Computed values

| Compound | Space group | System | Theory | Remark | Result | expt. |
|---|---|---|---|---|---|---|
| ScTaO4 | P-4m2 | at 4.5 GPa | r²SCAN | - | computed band gap 3.00 eV | - |
| ordered Sn0.5Ge0.5Se | - | nanosheet, biaxial in-plane strain ε = +1% | PBEsol+SOC | - | orientationally averaged effective hole mass (harmonic average) 0.170 m_e | - |
| V2AgBaF11 | No. 87 | - | PBE+U | - | maximum site-projected spin moment 1.070 μB | - |
| NiO | P4/nmm | - | rev-vdW-DF2 | - | average volume per atom 10.4 Å³ per atom | NiO (Fm-3m): volume = 9.11 Å³/atom (diffraction) |
| Ru2IrTiSi4 | No. 6 | - | LDA | - | mean density of states in a window of roughly ±0.2 eV centred on E_F 0.421 states/eV per atom | - |
| CdY2P2Br2 | No. 160 | (0001)-plane biaxial strain: +0.75% | LDA | - | computed direct band gap 0.355 eV | - |
| NaCo3B | P6/mmm | - | PBE | - | maximum site-projected spin moment 1.100 μB | - |
| A-lanthanum(III) oxide | - | - | SevenNet-0 (machine-learned potential) | - | average volume per atom 16.6 Å³ per atom | La2O3 (Ia-3): volume = 18.62 Å³/atom (diffraction) |
| PtPdTe2 | No. 164 | at p = 2 GPa | PBE | - | mean density of states in a window of roughly ±0.2 eV centred on E_F 0.511 states/eV per atom | - |
| ordered ZnS0.75Se0.25 | No. 156 | (11-20)-plane biaxial strain: +1% | Stillinger-Weber (force field) | - | average volume per atom 20.8 Å³ per atom | - |
| SnZnLa2O6 | No. 123 | - | PBE | doubtful: it includes the strain energy of another functional's geometry | ΔE_f -2.19 eV/atom | - |
| MnV2Si | No. 225 | - | MACE-MPA-0 (machine-learned potential) | - | lowest zone-center optical phonon frequency (negative if imaginary) -130.8 1/cm | - |
| ordered CuIn0.5Al0.5O2 | No. 164 | - | rSCAN | - | computed band gap 1.06 eV | - |
| NbVO4 | No. 65 | +3% [010] uniaxial strain | PBE | - | mean density of states in a window of roughly ±0.2 eV centred on E_F 0.513 states/eV per atom; spin polarisation of the electronic states near the Fermi level 81.31 %; maximum site-projected spin moment 1.598 μB; strain energy 8.818 meV per atom; uniaxial stress (tension positive) 8.527 GPa | - |
| InSc2N3 | No. 164 | - | LDA | - | static dielectric constant ε_0 43.6 | - |
| tetragonal ruthenium sesquisilicide | No. 116 | - | PBEsol | - | average volume per atom 13.6 Å³ per atom | volume = 13.47 Å³/atom (diffraction) |
| MnCu2Br6 | - | nanosheet, in the Cu2ReBr6 lattice | PBE | - | total magnetic moment per atom 0.33 Bohr magnetons per atom | - |
| HgCaOS | No. 186 | (0001)-plane biaxial strain: -1.6% | PBEsol | - | strain energy 3.534 meV per atom; mean in-plane stress (negative in compression) -1.851 GPa | - |
| Ba2TeSeO6 | No. 6 | - | SevenNet-l3i5 (machine-learned potential) | - | bulk modulus K 38 GPa | - |
| ordered In0.5Ga0.5N | No. 156 | -1.5% [1-100] uniaxial strain | PET-MAD-S 1.6 (machine-learned potential) | without LO-TO splitting | highest phonon wavenumber at q = 0 (without LO–TO splitting) 665 1/cm | - |
| Hg2Cd2SeSTe2 | Pmm2 | - | B3LYP | - | computed band gap 0.95 eV | - |
| SnNa4O3 | No. 9 | (100)-plane biaxial strain: -0.8% | PBEsol | - | orientationally averaged effective hole mass (harmonic average) 1.911 m_e; strain energy 0.570 meV per atom; mean in-plane stress (negative in compression) -0.546 GPa | - |
| WC-type tantalum monocarbide | No. 187 | - | PBEsol | - | ΔE_f -0.25 eV/atom | TaC (Fm-3m): formation enthalpy = -146.5 kJ/mol (298 K) |
| AuPt | No. 221 | - | PBEsol | - | mean density of states in a window of roughly ±0.2 eV centred on E_F 0.764 states/eV per atom; average v_F 4.513 10⁵ m/s; Hill-averaged shear modulus G_H 33.97 GPa; Hill Young's modulus E_H 97.01 GPa; energy relative to the CuPt-type phase 98.53 meV per atom; Hill-averaged Poisson ratio 0.428 | - |